First-principles data

Within PET-OMAD-S (machine-learned potential), the (001) face of rock-salt SrS (Fm-3m) (14.8 Å thick film) is found to have a surface energy of 0.4 J/m². Substitutional N on the Se site (NSe) in 1T-HfSe2 (1 of 18 replaced) was studied in SCAN, where its theoretical widest gap near the Fermi level equals 0.735 eV and its theoretical gap between filled and empty levels equals 0.000 eV. When undoped HfSe2 (P-3m1) is measured, the band gap is 1.24 eV (300 K, transmittance and thermoreflectance). Within DFT-r2SCAN, the (11-20) face of MoSiC2 (P3m1) (6.2 Å thick film) is found to have a work function of 4.6 eV. Within PET-OMAD-S (machine-learned potential), Sn6V6Y (P6/mmm) is found to have a volume of 18 Å³ per atom. Within AM05, Hf3TiC2N2 (R3m) is found to have a density of states within about 0.4 eV of the Fermi level of 0.251 states/eV per atom. Ga2Pd2Sm (I4/mmm) was studied in DFT (LDA), where its density of states within about 0.2 eV of the Fermi level equals 2.421 states/eV per atom, its spin polarisation near the Fermi level equals 78.49 % and its largest spin moment on one atom equals 5.458 μB. A neutral vacancy on the Mg sublattice (VMg) (site 4 of 4) in Mg7SeTe6 (R-3m) (42 atoms/cell) was studied in DFT-PBE, where its mean outward shift of the defect site's first shell of neighbours equals 0.045 Å and its largest shift of a host atom equals 0.060 Å. Within HSE06@PBE, ordered Ga0.5Al0.5N (Cm) is found to have a theoretical widest gap near the Fermi level of 4.054 eV and a theoretical gap between filled and empty levels of 4.054 eV.